{"compound": "Cs2O", "space_group": "Pnma", "method": "r2SCAN+rVV10", "volume [Å³/atom]": 30, "expt.": "Cs2O (R-3m): volume = 33.10 Å³/atom (diffraction)"}
{"compound": "tetragonal CuGa₂LaMn", "space_group": "I-4m2", "method": "r²SCAN", "volume [Å³/atom]": 19}
{"compound": "Fe2CoNi", "space_group": "P4/mmm", "method": "r²SCAN", "volume [Å³/atom]": 11}
{"compound": "SrSnN2", "space_group": "R-3m", "method": "PBE0", "volume [Å³/atom]": 14}
{"compound": "β-MgAgSb", "space_group": "P4/nmm", "method": "r²SCAN", "volume [Å³/atom]": 22, "expt.": "MgAgSb (I-4c2): volume = 22.27 Å³/atom (diffraction)"}
{"compound": "orthorhombic LiO₄RbS", "space_group": "Pna2₁", "method": "PBE0", "volume [Å³/atom]": 15, "expt.": "LiO4RbS (P21/c): volume = 15.01 Å³/atom (diffraction)"}
{"compound": "orthorhombic Mg₄PmZn₂", "space_group": "Fmmm", "method": "r²SCAN", "volume [Å³/atom]": 21}
{"compound": "orthorhombic FO₃V₂", "space_group": "Imma", "method": "r2SCAN+U+rVV10", "volume [Å³/atom]": 10}